K4TaNb3N8 [P-4]; PBEsol; calculated Eg (direct) 2.386 eV
C2HgN2 [I-42d], at 6 GPa; MN12-SX; calculated Eg (direct) 6.027 eV
ordered Cd0.5Zn0.5Se [P3m1], -3.6% biaxial strain in the (0001) plane; HSE06; calculated Eg (direct) 1.341 eV [experimental value: unstrained Cd0.5Zn0.5Se (alloy, F-43m): band gap = 2.1 eV (experimental value quoted from Adachi's 2009 compilation)]
C2H3N [P21/c]; HSE06+D3(BJ); calculated Eg (direct) 8.592 eV
InGaZnO4 [R3m], +3% biaxial strain in the (11-20) plane, other dimensions held; PBEsol; calculated Eg (direct) 0.856 eV [experimental value: unstrained InGaZnO4 (R-3m): band gap = 3.27 eV (powder, optical gap)]
Ag3P11 [Cm]; revTPSS; calculated Eg (direct) 1.220 eV
Cd3Hg2Se5 [Imm2]; N12-SX; calculated Eg (direct) 0.742 eV
InGa2BP4 [P-4m2]; LAK; calculated Eg (direct) 1.008 eV
NaInAsH [P63mc]; HSE06; calculated Eg (direct) 1.649 eV
InGa2Al2P5 [I-4m2], -4.5% biaxial strain in the (001) plane; PBEsol; calculated Eg (direct) 1.344 eV
AgAuZnSiSe4 [I-4]; GW (G0W0 from HSE06); calculated Eg (direct) 1.204 eV
SiF4 [C2/c]; LDA; calculated Eg (direct) 7.644 eV
C10H14O4Pt [P-1]; DD-RSH-CAM; calculated Eg (direct) 5.715 eV
Bi4SSeTe4 [Cm]; DD-RSH-CAM; calculated Eg (direct) 0.955 eV
K3Ag3As2 [R-3m]; LDA; calculated Eg (direct) 1.052 eV
CdHgSSe [P3m1], -2.4% biaxial strain in the (0001) plane; r2SCAN; calculated Eg (direct) 0.164 eV
CuInTe2 [I-42d], +2% biaxial strain in the (001) plane; r²SCAN0; calculated Eg (direct) 1.750 eV [experimental value: unstrained CuInTe2 (I-42d): band gap = 0.95 eV]
C2H6N4Se2 [P2_1/c]; HSE06+D3; calculated Eg (direct) 2.189 eV
TlAgCdS2 [P2/c]; HSE06; calculated Eg (direct) 2.832 eV
InAl4PSb4 [I-4]; HSE06; calculated Eg (direct) 2.058 eV
Ga6PAs5 [C2], +2% uniaxial strain along [100]; r2SCAN; calculated Eg (direct) 1.036 eV
Rb2K2AuBr2Cl [P2/m], +3.6% biaxial strain in the (001) plane; BEEF-vdW; calculated Eg (direct) 3.338 eV
CaPtO3 [Cmcm], +1.5% shear strain between [100] and [010]; HSE06; calculated Eg (direct) 3.153 eV
MgZn3SeTe3 [P3m1], on the lattice of MgCd3SeTe3; PBEsol; calculated Eg (direct) 0.346 eV
SrPdS [I4_1md]; HSE06; calculated Eg (direct) 0.929 eV
C6H6N2OSe2 [P21]; AK13; calculated Eg (direct) 1.386 eV
C7H4Br2O [P2_1/m]; HSE06+D3; calculated Eg (direct) 3.105 eV
C6H2I2N2O [P212121]; HSE06+D3(BJ); calculated Eg (direct) 2.586 eV; reciprocal of the direction-averaged inverse hole effective mass 2.071 m_0
C2H6N10O2 [P-1], at 1.5 GPa; evGW0@r²SCAN; calculated Eg (direct) 6.033 eV
Ag3PSe4 [Pmn2_1], +3% biaxial strain in the (001) plane; HSE06 (remark: doubtful: this method may have relaxed the cell to another structure than the given one); calculated Eg (direct) 1.339 eV; energy relative to the unstrained structure 9.393 meV atom⁻¹; average in-plane stress (tensile positive) 1.931 GPa
Ga4C2SSe [I-4], on the lattice of Al4C2SSe; HSE06; calculated Eg (direct) 2.183 eV; reciprocal of the direction-averaged inverse hole effective mass 0.327 m_0
Cd2Zn2SeTe3 [P-4m2]; HSE06; calculated Eg (direct) 1.645 eV; median of the optical transition energies 5.461 eV